At the PBEsol level, VMoN$_{2}$ (space group P4/mmm) (at 3 GPa) shows a unit cell dimension a of 2.966 Å, a lattice parameter c of 4.176 Å, a density of 7.909 g cm⁻³, a mean distance to the closest neighbouring atom of 2.088 Å, a min. Mo–1NN distance of 2.088 Å and a distance from Mo to its farthest first-shell neighbor of 2.097 Å.

At the WC level, a nanosheet of lead(II) oxide (+2.4% uniaxial strain in its plane, at right angles to a shortest lattice vector) shows an electron band mass of 0.38 m_e.

At the LAK level, AgCuPdSb (space group F-43m) (on the lattice of AgCuPdAl) shows an average DOS within approximately ±0.2 eV of the Fermi level of 0.235 states/eV per atom and a mean Fermi velocity ⟨v$_{F}$⟩ of 10.23 10⁵ m/s.

According to PET-OMat-S (machine-learned potential), In$_{2}$AlGaSb$_{4}$ (space group R3m) has a mean atomic volume of 33 Å³/atom.

According to PBEsol, W$_{2}$TaN$_{3}$ (space group P-6m2) has an average DOS within approximately ±0.2 eV of the Fermi level of 0.444 states/eV per atom.

At the BLYP level, HfTi$_{2}$VSi$_{4}$ (space group Pmmm) (remark: doubtful: it includes the strain energy of another functional's geometry) shows an E$_{form}$ of -0.2 eV/atom.

At the r²SCAN+rVV10 level, molybdenum trioxide-II shows a mean atomic volume of 12 Å³/atom. As measured, MoO3 (Pnma) has a volume of 12.69 Å³/atom (diffraction).

According to RPBE, SrSc$_{2}$TiO$_{6}$ (space group R3) (remark: doubtful) has a hole conductivity effective mass (directional harmonic mean) of 2.304 m_e.